Relaxed structures from a DFT study of Li on C's site in Si2CN4 (Aea2)

They can include metastable forms and reference structures, such as a clean host or a free molecule. Learned potentials proposed many of the starting structures, and made any amorphous part.

A periodic cell (C23LiN96Si48, charge -2, atomic moments summing to 0.6 μB), relaxed in r2SCAN with forces of up to 0.13 eV/Å left:
168
Lattice="0 -13.9259 0 0 0 -14.5487 10.9346 -6.963 -7.2743" pbc="T T T"
N 10.878 -8.198 -21.427
N 10.237 -17.098 -21.058
Si 8.756 -9.794 -19.451
Si 7.658 -18.101 -19.379
Si 10.37 -16.709 -19.39
N 8.352 -8.181 -19.156
C 8.187 -6.99 -19.161
N 10.537 -15.044 -19.109
C 10.878 -13.891 -19.147
N 7.999 -5.8 -19.09
N 7.526 -10.755 -18.679
N 10.246 -10.168 -18.658
N 8.854 -17.119 -18.631
Si 8.711 -16.743 -16.963
Si 7.691 -11.094 -17.001
Si 10.421 -9.774 -17
Si 5.001 -9.74 -17.045
N 5.592 -8.148 -17.008
Si 5.974 -4.137 -16.957
C 10.91 -20.87 -16.77
N 10.829 -8.152 -16.752
C 5.577 -6.953 -16.848
N 8.309 -15.118 -16.693
C 8.2 -13.918 -16.742
N 8.091 -12.716 -16.726
N 5.595 -5.759 -16.662
N 6.172 -10.743 -16.258
N 3.478 -9.943 -16.266
N 7.49 -17.702 -16.206
N 10.221 -17.087 -16.2
N 8.902 -10.118 -16.243
N 4.771 -3.142 -16.222
N 3.835 -7.686 -14.685
Si 5.989 -11.069 -14.577
Si 8.746 -9.777 -14.566
Si 3.406 -9.355 -14.602
Si 7.647 -18.065 -14.535
Si 10.389 -16.755 -14.528
Si 4.94 -16.701 -14.544
C 3.219 -6.664 -14.484
Si 2.203 -4.038 -14.548
Si 0.874 -10.681 -14.414
N 5.418 -15.101 -14.305
C 5.518 -13.898 -14.329
C 10.932 -13.934 -14.299
N 5.644 -12.702 -14.295
N 8.397 -8.147 -14.285
C 8.205 -6.957 -14.312
N 8.022 -5.767 -14.275
N 10.77 -15.128 -14.241
N 2.635 -5.636 -14.242
N 6.129 -17.712 -13.792
N 8.872 -17.107 -13.777
N 7.527 -10.747 -13.837
N 4.803 -10.095 -13.835
N 10.259 -10.144 -13.813
N 2.001 -9.575 -13.75
N 0.68 -3.793 -13.814
N 3.414 -3.05 -13.8
Li 1.142 -13.856 -13.687
N 1.497 -12.042 -13.657
Si 2.083 -11.179 -12.291
Si 7.668 -11.116 -12.163
Si 8.727 -16.768 -12.094
Si 4.893 -9.827 -12.145
Si 10.405 -9.793 -12.131
Si 5.974 -4.172 -12.121
Si 0.554 -4.134 -12.146
Si 3.265 -2.727 -12.11
N 2.928 -15.035 -11.863
C 8.208 -13.944 -11.898
N 8.072 -12.747 -11.921
N 10.787 -8.166 -11.869
C 5.438 -7 -11.873
N 5.604 -5.8 -11.874
N 8.348 -15.141 -11.819
N 5.276 -8.192 -11.805
N 0.254 -5.762 -11.832
C 2.743 -13.857 -11.579
N 7.5 -17.744 -11.373
N 6.152 -10.781 -11.419
N 3.409 -10.257 -11.43
N 8.883 -10.153 -11.402
N 2.055 -3.731 -11.382
N 4.778 -3.178 -11.374
N 10.244 -17.13 -11.346
N 2.529 -12.703 -11.319
N 0.675 -10.623 -11.336
Si 3.23 -9.865 -9.782
Si 7.671 -18.111 -9.698
Si 4.936 -16.779 -9.695
Si 10.422 -16.774 -9.66
Si 0.507 -11.083 -9.719
Si 5.982 -11.14 -9.748
Si 8.728 -9.827 -9.714
Si 2.205 -4.177 -9.729
C 5.464 -13.964 -9.471
N 5.663 -12.778 -9.483
N 2.882 -8.207 -9.532
C 2.721 -7.013 -9.548
C 8.189 -7.009 -9.467
N 2.566 -5.813 -9.5
N 5.273 -15.153 -9.395
N 10.696 -15.115 -9.424
N 0.047 -12.704 -9.441
N 8.359 -8.2 -9.436
N 8.004 -5.818 -9.447
N 7.49 -10.785 -8.989
N 4.747 -10.202 -8.99
N 10.216 -10.207 -8.965
N 0.696 -3.796 -8.964
N 6.158 -17.741 -8.944
N 8.898 -17.167 -8.946
N 2.011 -10.758 -8.938
N 3.426 -3.232 -8.949
Si 8.745 -16.804 -7.268
Si 7.662 -11.157 -7.315
Si 2.177 -11.122 -7.281
Si 4.918 -9.829 -7.323
Si 10.399 -9.727 -7.281
Si 0.538 -4.151 -7.289
Si 6 -4.182 -7.269
Si 3.269 -2.845 -7.285
N 8.251 -15.189 -7.078
C 8.139 -13.99 -7.094
C 2.727 -13.945 -7.055
N 8.005 -12.79 -7.058
N 5.301 -8.198 -7.079
C 5.453 -7.002 -7.077
N 2.904 -15.138 -7.041
N 2.552 -12.753 -7.004
N 0.161 -5.776 -7.017
N 5.599 -5.806 -7.02
N 6.138 -10.793 -6.57
N 8.864 -10.2 -6.562
N 7.51 -17.765 -6.514
N 0.673 -10.762 -6.504
N 3.409 -10.164 -6.548
N 2.047 -3.796 -6.526
N 4.779 -3.207 -6.527
Si 4.936 -16.759 -4.855
Si 6.019 -11.125 -4.888
Si 3.279 -9.786 -4.876
Si 0.549 -11.106 -4.819
Si 2.209 -4.136 -4.845
N 5.338 -15.138 -4.621
C 0.033 -13.936 -4.598
C 5.501 -13.945 -4.638
N 5.671 -12.754 -4.597
N 2.962 -8.138 -4.643
C 2.789 -6.947 -4.64
N 2.629 -5.752 -4.584
N 0.22 -12.746 -4.548
N 6.133 -17.733 -4.091
N 2.052 -10.695 -4.085
N 4.79 -10.179 -4.148
N 0.686 -3.801 -4.109
N 3.41 -3.136 -4.107
Si 2.267 -10.995 -2.383
Si 0.542 -4.142 -2.417
Si 3.264 -2.738 -2.432
N 2.965 -15.019 -2.195
C 2.848 -13.815 -2.223
N 2.762 -12.614 -2.213
C 0.025 -6.975 -2.18
N 0.288 -5.798 -2.169
N 2.043 -3.692 -1.684
N 0.751 -10.695 -1.626

A periodic cell (C11LiN48Si24, charge -2, atomic moments summing to 0.6 μB), relaxed in r2SCAN with forces of up to 0.20 eV/Å left:
84
Lattice="10.9346 0 0 5.4673 -6.963 -7.2743 5.4673 6.963 -7.2743" pbc="T T T"
C 16.412 0.064 -14.316
Li 20.885 -0.063 -14.199
N 13.829 -1.113 -11.858
C 13.677 0.083 -11.916
N 13.529 1.278 -11.897
N 18.938 1.204 -11.822
C 19.178 0.027 -11.589
N 19.41 -1.126 -11.341
Si 7.771 -3.972 -9.794
Si 11.446 2.84 -9.753
Si 13.2 -4.138 -9.708
Si 10.488 -2.775 -9.722
Si 15.928 -2.745 -9.709
N 10.868 1.247 -9.671
Si 16.957 2.927 -9.674
Si 14.179 4.111 -9.656
Si 8.771 4.264 -9.726
C 10.919 0.042 -9.583
N 10.966 -1.158 -9.452
N 16.155 -1.087 -9.417
C 16.424 0.089 -9.444
N 16.68 1.268 -9.414
N 17.199 -3.656 -9.001
N 14.434 -3.205 -8.956
N 12.977 3.053 -8.98
N 7.54 3.329 -8.959
N 10.284 3.867 -8.973
N 11.697 -3.752 -8.94
N 8.984 -3.082 -8.94
N 15.697 3.814 -8.899
N 12.674 0.79 -7.382
N 5.822 -5.801 -7.269
Si 6.092 -4.159 -7.333
Si 11.498 -4.09 -7.265
Si 14.265 -2.881 -7.273
Si 8.804 -2.708 -7.28
Si 13.046 2.477 -7.315
Si 7.708 2.95 -7.29
Si 10.463 4.199 -7.292
C 13.284 -0.236 -7.193
C 8.326 0.132 -7.1
N 8.19 1.328 -7.118
Si 15.591 3.809 -7.143
N 11.002 -5.692 -7.008
N 13.868 -1.268 -6.961
N 8.471 -1.065 -7.026
N 10.876 5.824 -7.016
N 11.638 3.198 -6.555
N 13.033 -3.842 -6.518
N 7.578 -3.636 -6.526
N 15.784 -3.169 -6.545
N 10.326 -3.059 -6.51
N 14.448 2.731 -6.461
N 6.216 3.236 -6.522
N 8.931 3.911 -6.539
N 14.997 5.19 -6.388
Si 14.38 4.321 -5.026
Si 7.716 -4.045 -4.877
Si 4.968 -2.773 -4.891
Si 6.075 2.852 -4.853
Si 11.559 2.956 -4.857
Si 8.778 4.232 -4.855
Si 13.166 -4.142 -4.819
Si 10.442 -2.708 -4.823
N 5.286 -1.141 -4.627
N 10.777 -1.067 -4.552
C 5.566 0.031 -4.633
C 10.984 0.126 -4.57
N 5.873 1.191 -4.571
N 11.185 1.314 -4.522
N 13.049 3.401 -4.167
N 6.2 -3.699 -4.126
N 11.657 -3.682 -4.081
N 3.459 -3.136 -4.116
N 8.932 -3.116 -4.08
N 7.6 3.221 -4.102
N 4.848 3.747 -4.073
N 10.305 3.908 -4.124
N 2.724 1.338 -2.375
C 2.838 0.143 -2.308
N 8.216 -1.232 -2.178
N 2.976 -1.059 -2.214
C 8.14 -0.028 -2.207
N 8.058 1.178 -2.163

A periodic cell (C23LiN96Si48, charge -2, atomic moments summing to 0.6 μB), relaxed in r2SCAN with forces of up to 0.14 eV/Å left:
168
Lattice="0 -13.9259 0 0 0 -14.5487 10.9346 -6.963 -7.2743" pbc="T T T"
N 10.246 -17.127 -21.103
Si 7.65 -18.044 -19.364
Si 10.393 -16.718 -19.447
Si 8.903 -9.472 -19.362
N 10.74 -15.09 -19.198
N 7.925 -5.721 -18.973
C 8.258 -6.863 -18.77
N 8.885 -17.063 -18.662
N 7.608 -10.522 -18.703
N 6.148 -17.597 -18.627
N 10.329 -10.12 -18.558
N 8.566 -8 -18.502
Si 7.744 -10.968 -17.052
Si 8.738 -16.655 -16.997
Si 4.975 -9.701 -17.048
Si 5.986 -4.043 -16.96
Si 10.487 -9.75 -16.913
C 8.248 -13.816 -16.82
N 8.093 -12.622 -16.828
N 5.293 -8.056 -16.799
C 5.464 -6.864 -16.769
N 8.4 -15.016 -16.748
N 5.628 -5.671 -16.679
N 6.217 -10.63 -16.287
N 3.463 -10.07 -16.291
N 7.507 -17.602 -16.225
N 10.248 -17.059 -16.244
N 8.955 -10.079 -16.194
N 4.764 -3.092 -16.196
Si 7.662 -18.012 -14.565
Si 10.407 -16.719 -14.564
Si 0.521 -11.201 -14.58
Si 6.022 -11.028 -14.625
Si 3.257 -9.729 -14.611
Si 4.916 -16.673 -14.518
Si 8.769 -9.735 -14.536
Si 2.17 -4.086 -14.511
C 5.466 -13.855 -14.355
N 5.632 -12.663 -14.415
C 2.773 -6.9 -14.361
N 10.755 -15.087 -14.293
N 0.057 -12.769 -14.267
N 2.88 -8.104 -14.347
N 8.399 -8.104 -14.257
C 8.203 -6.916 -14.325
N 2.684 -5.7 -14.322
N 8.004 -5.727 -14.334
N 5.303 -15.047 -14.242
N 2.061 -10.716 -13.863
N 4.789 -10.075 -13.877
N 6.157 -17.642 -13.799
N 8.902 -17.092 -13.799
N 7.529 -10.705 -13.838
N 10.27 -10.107 -13.759
N 3.406 -3.112 -13.764
N 0.673 -3.816 -13.739
Si 2.182 -11.089 -12.194
Si 7.654 -11.107 -12.171
Si 4.914 -9.756 -12.195
Si 8.738 -16.759 -12.114
Si 10.384 -9.767 -12.071
Si 0.564 -4.142 -12.061
Si 6.001 -4.126 -12.135
Si 3.277 -2.784 -12.079
N 7.957 -12.764 -11.979
C 10.925 -20.864 -11.875
C 8.148 -13.952 -11.933
C 2.737 -13.898 -11.872
N 2.561 -12.71 -11.902
N 5.27 -8.132 -11.896
C 0.038 -6.945 -11.852
C 5.435 -6.94 -11.937
N 5.595 -5.747 -11.92
N 2.925 -15.088 -11.769
N 8.328 -15.142 -11.843
N 10.686 -8.119 -11.797
N 0.302 -5.78 -11.692
N 6.131 -10.721 -11.475
N 7.529 -17.761 -11.382
N 10.265 -17.095 -11.389
N 0.685 -10.706 -11.405
N 8.877 -10.204 -11.363
N 3.411 -10.129 -11.431
N 4.804 -3.166 -11.358
N 2.095 -3.776 -11.326
N 5.271 -12.763 -9.835
Si 5.91 -11.189 -9.837
Si 7.669 -18.19 -9.71
Si 4.971 -16.766 -9.676
Si 10.394 -16.756 -9.696
Si 0.52 -11.077 -9.738
Si 3.267 -9.786 -9.75
Si 2.239 -4.148 -9.658
C 5.318 -13.954 -9.645
Si 8.651 -9.96 -9.65
C 10.914 -13.93 -9.46
N 0.114 -12.701 -9.471
N 2.908 -8.158 -9.475
C 8.057 -7.13 -9.497
C 2.768 -6.962 -9.46
N 7.945 -5.922 -9.502
N 5.348 -15.142 -9.427
N 10.604 -15.099 -9.425
C 0.068 -13.909 -9.419
N 8.153 -8.331 -9.442
N 2.635 -5.767 -9.378
N 0.028 -1.184 -9.297
N 7.428 -11.045 -9.067
N 8.902 -17.25 -8.963
N 2.039 -10.735 -8.989
N 4.782 -10.17 -9.017
N 6.169 -17.767 -8.936
N 10.171 -10.23 -8.889
N 0.736 -3.798 -8.886
N 3.456 -3.178 -8.914
N 6.852 -13.337 -7.459
Si 7.517 -11.724 -7.431
Si 8.721 -16.863 -7.291
C 7.562 -14.305 -7.264
Si 2.222 -11.078 -7.314
Si 5.011 -9.836 -7.341
Si 5.98 -4.188 -7.248
Si 0.563 -4.121 -7.214
Si 3.292 -2.795 -7.247
C 2.744 -13.904 -7.056
N 2.571 -12.712 -7.059
Si 9.964 -10.489 -7.124
N 5.365 -8.194 -7.079
C 5.436 -6.993 -7.062
N 8.248 -15.27 -7.021
N 2.905 -15.097 -6.992
C 0.011 -6.935 -6.993
N 5.485 -5.785 -6.988
Li 10.049 -7.429 -6.887
N 0.199 -5.747 -6.904
N 9.029 -11.825 -6.819
N 6.213 -10.807 -6.604
N 0.707 -10.714 -6.554
N 3.461 -10.125 -6.59
N 7.514 -17.84 -6.515
N 2.076 -3.752 -6.476
N 4.812 -3.138 -6.503
N 9.273 -9.121 -6.395
Si 0.566 -11.075 -4.873
Si 6.138 -11.004 -4.907
Si 3.319 -9.741 -4.92
Si 4.941 -16.633 -4.835
Si 2.22 -4.091 -4.796
N 2.93 -8.103 -4.69
N 5.286 -14.996 -4.607
C 5.551 -13.813 -4.595
N 0.227 -12.718 -4.628
C 2.774 -6.908 -4.632
N 5.813 -12.639 -4.507
N 2.621 -5.714 -4.524
N 2.086 -10.688 -4.15
N 4.842 -10.074 -4.178
N 0.695 -3.74 -4.056
N 3.425 -3.09 -4.071
Si 2.23 -11.032 -2.465
Si 0.511 -4.127 -2.375
Si 3.239 -2.75 -2.389
C 2.743 -13.855 -2.192
N 2.627 -12.657 -2.214
N 0.303 -5.806 -2.195
N 2.869 -15.052 -2.116
N 0.733 -10.686 -1.707
N 2.028 -3.72 -1.644

A periodic cell (C11LiN48Si24, atomic moments summing to 0.6 μB), relaxed in r2SCAN with forces of up to 0.17 eV/Å left:
84
Lattice="10.9346 0 0 5.4673 -6.963 -7.2743 5.4673 6.963 -7.2743" pbc="T T T"
C 16.446 -0.009 -14.305
Li 11.069 0.408 -12.488
N 19.15 1.269 -11.985
N 14.028 -1.225 -11.881
C 13.608 -0.104 -11.903
C 19.17 0.065 -11.879
N 13.101 1.009 -11.873
N 19.253 -1.13 -11.714
Si 7.681 -4.194 -9.727
Si 13.127 -4.136 -9.721
Si 15.925 -2.894 -9.693
Si 10.376 -2.807 -9.678
Si 11.507 2.843 -9.69
Si 16.926 2.829 -9.69
Si 8.755 4.141 -9.701
Si 14.231 4.152 -9.75
N 16.356 -1.242 -9.477
C 16.417 -0.029 -9.486
N 11.111 1.206 -9.458
N 16.473 1.187 -9.457
N 10.752 -1.179 -9.366
C 10.933 0.013 -9.419
N 17.071 -3.978 -8.964
N 11.608 -3.784 -8.966
N 8.848 -3.176 -8.958
N 14.363 -3.171 -8.982
N 7.546 3.122 -8.978
N 13.039 3.189 -8.958
N 10.283 3.799 -8.958
N 15.775 3.946 -8.977
Si 5.927 -4.606 -7.313
Si 11.454 -4.132 -7.287
Si 8.628 -2.888 -7.274
Si 14.252 -2.82 -7.3
Si 7.643 2.828 -7.282
Si 13.275 2.897 -7.274
Si 10.458 4.123 -7.277
Si 15.957 4.591 -7.317
N 5.56 -6.303 -7.242
N 14.063 -1.133 -7.051
N 11.175 -5.781 -6.994
N 8.201 -1.254 -6.97
C 8.018 -0.054 -7.007
C 13.891 0.068 -7.047
N 7.815 1.144 -6.993
N 13.74 1.272 -6.997
N 10.785 5.762 -7.002
N 5.377 6.337 -6.816
N 7.48 -4.012 -6.573
N 15.709 -3.421 -6.553
N 10.188 -3.211 -6.553
N 6.187 3.462 -6.55
N 14.414 4.035 -6.56
N 12.948 -3.675 -6.543
N 11.711 3.171 -6.549
N 8.954 3.69 -6.535
Si 7.627 -4.25 -4.877
Si 13.166 -4.077 -4.88
Si 10.384 -2.878 -4.878
Si 4.969 -2.828 -4.93
Si 11.531 2.764 -4.883
Si 5.976 2.912 -4.918
Si 8.796 4.063 -4.864
N 5.367 -1.166 -4.824
C 5.471 0.043 -4.821
N 5.574 1.252 -4.79
Si 14.206 4.232 -4.85
C 10.948 -0.06 -4.668
N 11.236 1.111 -4.681
N 10.658 -1.231 -4.609
N 6.156 -3.775 -4.101
N 11.641 -3.804 -4.114
N 8.898 -3.343 -4.122
N 3.447 -3.106 -4.121
N 7.502 3.193 -4.125
N 13.023 3.185 -4.128
N 10.287 3.683 -4.102
N 4.786 3.861 -4.096
N 8.299 -1.193 -2.355
C 8.168 0.004 -2.294
N 2.727 1.172 -2.262
C 2.786 -0.028 -2.192
N 8.015 1.196 -2.194
N 2.864 -1.227 -2.066

A periodic cell (C23LiN96Si48, charge +2, atomic moments summing to 0.7 μB), relaxed in r2SCAN:
168
Lattice="0 -13.9259 0 0 0 -14.5487 10.9346 -6.963 -7.2743" pbc="T T T"
N 10.233 -17.056 -21.068
Si 7.681 -18.031 -19.409
Si 10.404 -16.732 -19.375
N 8.179 -5.751 -19.425
Si 8.72 -9.777 -19.344
C 10.918 -13.919 -19.156
C 8.251 -6.948 -19.228
N 10.791 -15.115 -19.107
N 8.349 -8.138 -19.091
N 7.496 -10.753 -18.653
N 8.882 -17.089 -18.642
N 10.246 -10.122 -18.641
Si 8.718 -16.753 -16.955
Si 7.651 -11.129 -16.969
Si 4.911 -9.811 -16.97
Si 5.996 -4.179 -16.975
Si 10.398 -9.791 -16.947
N 8.322 -15.14 -16.686
C 8.177 -13.944 -16.732
N 8.029 -12.749 -16.723
N 5.28 -8.187 -16.706
N 10.771 -8.174 -16.673
C 5.448 -6.995 -16.744
C 10.914 -6.978 -16.719
N 5.619 -5.802 -16.73
N 7.511 -17.752 -16.231
N 10.239 -17.107 -16.228
N 6.135 -10.775 -16.227
N 3.395 -10.178 -16.224
N 8.872 -10.158 -16.231
N 4.78 -3.2 -16.233
Si 4.943 -16.77 -14.552
Si 5.982 -11.139 -14.551
Si 0.508 -11.033 -14.56
Si 3.249 -9.827 -14.55
Si 8.716 -9.808 -14.551
Si 2.234 -4.192 -14.565
Si 7.666 -18.107 -14.55
Si 10.396 -16.767 -14.548
N 10.781 -15.151 -14.26
N 5.284 -15.147 -14.272
C 5.447 -13.953 -14.309
N 5.603 -12.759 -14.282
N 2.827 -8.212 -14.269
N 8.344 -8.19 -14.264
C 2.666 -7.02 -14.3
C 8.192 -6.995 -14.301
N 2.483 -5.825 -14.27
N 8.038 -5.8 -14.273
N 0.195 -13.825 -14.234
N 6.152 -17.743 -13.8
N 8.876 -17.123 -13.809
N 2.025 -10.821 -13.805
N 7.5 -10.782 -13.806
N 4.76 -10.168 -13.803
N 10.239 -10.171 -13.816
N 0.705 -3.768 -13.776
N 3.425 -3.228 -13.804
Si 10.399 -9.801 -12.151
Si 8.721 -16.762 -12.138
Si 2.184 -11.148 -12.113
Si 7.651 -11.141 -12.134
Si 4.915 -9.799 -12.131
Si 5.996 -4.175 -12.123
Si 0.534 -4.146 -12.07
Si 3.273 -2.844 -12.13
N 2.862 -15.156 -11.883
C 2.706 -13.963 -11.895
C 8.173 -13.953 -11.877
N 5.277 -8.176 -11.857
N 10.765 -8.185 -11.853
C 5.445 -6.983 -11.877
C 10.911 -6.988 -11.879
N 0.101 -5.755 -11.887
N 8.323 -15.149 -11.844
N 2.537 -12.77 -11.847
N 8.022 -12.758 -11.838
N 5.614 -5.79 -11.826
N 7.525 -17.761 -11.378
N 10.24 -17.11 -11.388
N 0.664 -10.774 -11.382
N 6.142 -10.758 -11.378
N 3.399 -10.169 -11.385
N 8.883 -10.167 -11.389
N 2.055 -3.813 -11.372
N 4.789 -3.182 -11.383
Si 7.673 -18.037 -9.699
Si 4.928 -16.73 -9.712
Si 10.4 -16.729 -9.729
Si 0.51 -11.127 -9.697
Si 5.972 -11.095 -9.704
Si 3.23 -9.798 -9.711
Si 8.708 -9.757 -9.746
Si 2.21 -4.163 -9.691
C 10.928 -13.92 -9.46
N 2.846 -8.178 -9.45
N 8.426 -8.093 -9.54
C 2.717 -6.98 -9.463
C 8.259 -6.908 -9.457
N 5.309 -15.108 -9.435
N 10.823 -15.117 -9.447
C 5.486 -13.915 -9.442
N 0.115 -12.745 -9.438
N 5.677 -12.724 -9.38
N 2.591 -5.781 -9.414
N 8.118 -5.716 -9.232
N 6.151 -17.703 -8.963
N 8.88 -17.036 -8.959
N 2.029 -10.779 -8.957
N 4.749 -10.136 -8.956
N 10.242 -10.141 -8.965
N 0.683 -3.816 -8.961
N 3.422 -3.179 -8.957
N 7.484 -10.661 -8.95
Si 8.734 -16.646 -7.292
Si 2.178 -11.143 -7.28
Si 7.592 -11.051 -7.287
Si 10.309 -10.183 -7.309
Si 4.867 -9.77 -7.282
Si 0.525 -4.179 -7.284
Si 6.007 -4.14 -7.296
Si 3.26 -2.838 -7.28
N 10.688 -19.704 -7.145
C 5.525 -6.968 -7.058
Li 8.371 -5.728 -7.07
N 2.933 -15.142 -6.978
N 8.366 -15.032 -7.001
C 2.75 -13.951 -7.025
C 8.217 -13.837 -7.04
N 2.576 -12.759 -7.008
N 8.094 -12.636 -7.02
N 5.181 -8.116 -7.024
C 0.001 -6.993 -7.027
N 0.157 -5.798 -7.004
N 5.948 -5.826 -7.036
N 7.544 -17.675 -6.559
N 0.663 -10.796 -6.532
N 6.118 -10.692 -6.518
N 3.38 -10.157 -6.524
N 8.85 -10.073 -6.516
N 2.042 -3.809 -6.539
N 4.769 -3.252 -6.525
Si 4.934 -16.778 -4.855
Si 0.51 -11.142 -4.857
Si 2.209 -4.173 -4.869
Si 5.972 -11.119 -4.849
Si 3.232 -9.81 -4.844
C 5.486 -13.958 -4.661
N 5.646 -12.762 -4.652
N 5.338 -15.155 -4.627
N 0.114 -12.755 -4.556
N 2.862 -8.187 -4.564
C 2.715 -6.992 -4.605
N 2.569 -5.795 -4.581
N 6.163 -17.755 -4.114
N 2.023 -10.79 -4.099
N 4.749 -10.174 -4.096
N 0.689 -3.802 -4.122
N 3.422 -3.204 -4.106
Si 0.555 -4.174 -2.468
Si 2.184 -11.148 -2.428
Si 3.267 -2.839 -2.433
N 2.847 -15.157 -2.154
C 2.693 -13.962 -2.17
N 2.526 -12.768 -2.122
N 0.088 -5.753 -2.121
N 0.656 -10.764 -1.684
N 2.046 -3.825 -1.684

A periodic cell (C11LiN48Si24, charge +2, atomic moments summing to 0.6 μB), relaxed in r2SCAN with forces of up to 0.19 eV/Å left:
84
Lattice="10.9346 0 0 5.4673 -6.963 -7.2743 5.4673 6.963 -7.2743" pbc="T T T"
C 16.447 -0.032 -14.292
C 13.534 -0.047 -11.975
N 13.045 1.075 -12.023
N 13.936 -1.171 -11.882
N 19.2 -1.156 -11.862
C 19.217 0.042 -11.928
N 19.351 1.261 -11.932
Li 10.701 1.158 -11.784
Si 15.845 -2.826 -9.766
Si 7.716 -4.159 -9.728
Si 13.136 -4.179 -9.734
Si 10.422 -2.814 -9.696
N 10.978 1.198 -9.657
Si 11.45 2.843 -9.698
Si 16.944 2.783 -9.711
Si 14.195 4.104 -9.736
Si 8.713 4.17 -9.686
N 16.278 -1.23 -9.458
C 10.914 -0.003 -9.473
C 16.404 -0.028 -9.474
N 16.536 1.168 -9.428
N 10.824 -1.193 -9.341
N 11.623 -3.819 -8.971
N 17.096 -3.787 -8.989
N 14.355 -3.196 -8.981
N 8.893 -3.147 -8.964
N 7.524 3.143 -8.969
N 12.978 3.135 -8.971
N 10.243 3.797 -8.96
N 15.724 3.793 -8.983
Si 11.486 -4.187 -7.291
Si 6.086 -3.732 -7.34
Si 8.806 -2.776 -7.291
Si 14.163 -2.806 -7.323
Si 7.659 2.825 -7.285
Si 13.137 2.811 -7.284
Si 10.415 4.133 -7.277
Si 15.841 4.144 -7.309
C 13.723 0.015 -7.055
N 11.14 -5.8 -6.966
N 8.374 -1.183 -6.988
N 13.878 -1.182 -7.041
C 8.166 0.007 -7.009
N 7.942 1.19 -6.97
N 13.58 1.209 -7.012
N 10.83 5.737 -6.993
N 5.206 5.921 -6.861
N 7.543 -3.759 -6.544
N 12.995 -3.785 -6.545
N 10.279 -3.202 -6.541
N 15.692 -3.179 -6.517
N 11.611 3.118 -6.547
N 6.159 3.275 -6.535
N 8.89 3.778 -6.55
N 14.332 3.837 -6.546
Si 7.632 -4.187 -4.866
Si 13.187 -4.132 -4.87
Si 10.423 -2.889 -4.856
Si 11.476 2.745 -4.872
Si 5.979 2.891 -4.866
Si 8.747 4.122 -4.881
Si 14.171 4.174 -4.858
Si 4.921 -2.721 -4.827
N 5.387 -1.132 -4.652
C 5.462 0.077 -4.664
C 10.945 -0.076 -4.59
N 11.165 1.111 -4.59
N 5.541 1.276 -4.628
N 10.723 -1.262 -4.532
N 11.651 -3.874 -4.127
N 6.105 -3.782 -4.131
N 8.907 -3.333 -4.114
N 3.407 -3.087 -4.109
N 7.498 3.212 -4.12
N 12.987 3.168 -4.12
N 10.246 3.721 -4.137
N 4.774 3.88 -4.114
N 8.326 -1.239 -2.259
C 8.188 -0.04 -2.274
N 8.04 1.156 -2.236
N 2.849 -1.193 -2.069
C 2.737 0.005 -2.146
N 2.63 1.205 -2.149
N 10.88 -0.061 -0.212

A periodic cell (C11LiN48Si24, charge +3), relaxed in HSE06 with forces of up to 0.63 eV/Å left:
84
Lattice="10.9346 0 0 5.4673 -6.963 -7.2743 5.4673 6.963 -7.2743" pbc="T T T"
N 11.081 -0.121 -14.319
C 16.444 -0.018 -14.317
N 19.129 1.156 -12.19
C 19.219 -0.033 -11.966
N 13.531 1.137 -11.966
C 13.67 -0.055 -11.91
N 13.787 -1.246 -11.833
N 19.327 -1.213 -11.826
Si 7.719 -4.186 -9.69
Si 13.192 -4.151 -9.66
Si 10.444 -2.803 -9.691
Si 15.889 -2.789 -9.737
Si 11.482 2.807 -9.684
Si 16.991 2.766 -9.731
Si 8.741 4.131 -9.689
Si 14.221 4.151 -9.717
N 16.352 -1.2 -9.458
C 16.439 -0.007 -9.459
N 10.785 -1.182 -9.418
C 10.982 0.001 -9.419
N 11.18 1.183 -9.37
N 16.53 1.189 -9.4
N 11.659 -3.79 -8.957
N 17.113 -3.768 -8.955
N 14.391 -3.122 -8.951
N 8.933 -3.211 -8.946
N 7.538 3.134 -8.946
N 12.984 3.256 -8.937
N 10.258 3.782 -8.947
N 15.751 3.751 -8.947
Si 11.496 -4.154 -7.294
Si 6.111 -3.795 -7.299
Si 8.818 -2.822 -7.28
Si 14.213 -2.749 -7.288
Si 7.725 2.756 -7.28
Si 13.088 2.827 -7.283
Si 15.794 3.618 -7.297
Si 10.379 4.14 -7.271
N 5.771 -6.012 -7.074
N 13.571 1.233 -7.051
N 11.383 -5.836 -7.029
Li 13.444 -5.847 -7.024
N 8.444 -1.219 -6.984
N 13.882 -1.143 -6.954
C 8.245 -0.039 -7.022
C 13.713 0.042 -7.028
N 8.03 1.138 -7.005
N 10.657 5.801 -7.005
N 13.042 -3.797 -6.562
N 7.568 -3.774 -6.508
N 10.288 -3.248 -6.511
N 15.718 -3.201 -6.5
N 6.197 3.123 -6.478
N 11.621 3.211 -6.509
N 8.884 3.753 -6.512
N 14.349 3.789 -6.505
Si 13.192 -4.154 -4.867
Si 7.71 -4.189 -4.823
Si 4.974 -2.837 -4.799
Si 10.45 -2.846 -4.845
Si 6.033 2.754 -4.769
Si 11.484 2.779 -4.843
Si 8.745 4.104 -4.834
Si 14.234 4.107 -4.796
N 5.386 -1.229 -4.579
N 10.843 -1.234 -4.588
C 5.485 -0.036 -4.575
C 10.98 -0.041 -4.626
N 11.117 1.151 -4.612
N 5.581 1.159 -4.529
N 6.184 -3.833 -4.096
N 11.674 -3.843 -4.121
N 3.457 -3.219 -4.086
N 8.936 -3.224 -4.089
N 7.567 3.084 -4.073
N 13.009 3.139 -4.088
N 4.829 3.783 -4.092
N 10.271 3.757 -4.106
N 8.491 -1.136 -2.26
N 2.851 -1.218 -2.179
C 2.706 -0.03 -2.165
C 8.317 0.033 -2.134
N 2.533 1.157 -2.076
N 8.167 1.217 -1.866
